DFT results

Formula	Symmetry	Case	Functional	Result	lab value
YLuO3	R32	-	GGA-PBEsol	shear modulus (VRH average) 68.15 GPa; aggregate Young's modulus Y (VRH) 178.2 GPa; elastic modulus C11 278.5 GPa; elastic modulus C12 140.0 GPa; elastic modulus C13 99.99 GPa	-
β-tin Si	No. 141	-	LAK	V/N 14.9 Å3/atom	Si (Fd-3m): volume = 20.02 Å³/atom (diffraction)
Ni7PdSi8	No. 6	(010) plane strained biaxially by -1%	GGA-PBE	lattice parameter along the a axis 5.640 Å; lattice parameter b 3.405 Å; unit cell dimension c 10.43 Å; density ρ 6.150 g/cm³; average nearest-neighbor distance 2.301 Å; minimum first-shell distance around Si 2.248 Å	-
In2Fe2CSe	P4mm	+0.8% biaxial strain in the (001) plane	PET-OMat-S (machine-learned potential)	E(ε) − E(0) 1.108 meV atom⁻¹; average in-plane stress (tensile positive) 1.171 GPa	-
HfCoAs	Pnma	-	GGA-PBE	total magnetic moment per atom 0.00 μB per atom	-
AlB2GaN4	No. 8	-	GGA-PBEsol	V/N 8.3 Å3/atom	-
TiS2	P-3m1	-	GGA-PBEsol	average electron speed at the Fermi level 3.516 10⁵ m/s	-
AsSbZn4	No. 99	-	optB88-vdW	density of states within about 0.2 eV of the Fermi energy 0.331 states/eV per atom	-